First-principles data

With WC, we obtain for KRbBi2F8 (potassium rubidium bismuth fluoride) (space group No. 10) (remark: doubtful) an average electron effective mass of 1.26 mₑ.
Calculations on a nanosheet of Mo1 Se1 Te3 V1 with PBE yield a net magnetic moment μ of 0.16 μ_B/atom.
With PBE, we obtain for CaSrZr2O6 (calcium strontium zirconium oxide) (space group No. 38) a theoretical band gap Eg of 3.54 eV.
Experimentally, Ti3Ni4 (R-3) has a volume of 13.23 Å³/atom (diffraction). With EAM (force field), we obtain for Ti3Ni4 intermetallic (space group No. 148) a mean atomic volume of 13.7 Å^3/atom.
With LDA, we obtain for a sheet of Bi5SbTe9 (+1% biaxial strain in its plane) a theoretical band gap Eg of 0.70 eV.
Measurements on HfO2 (phase not stated) find a band gap of 6.0 eV (gate dielectric). With PBEsol, we obtain for rutile HfO2 (space group P42/mnm) (at 9 GPa) a theoretical band gap Eg of 4.11 eV.
Calculations on Zr3HfO8 (zirconium hafnium oxide) (space group No. 47) with r2SCAN yield an a-axis lattice constant of 3.590 Å, a b lattice parameter of 5.077 Å, a unit-cell parameter c of 7.180 Å, a calculated density of 7.361 g cm⁻³ and an average distance from each atom to its closest neighbor of 2.191 Å.
With PBE, we obtain for TlPbI3 (thallium lead iodide) (space group No. 221) (at p = 4 GPa) a directionally averaged hole effective mass (harmonic mean) of 0.061 mₑ.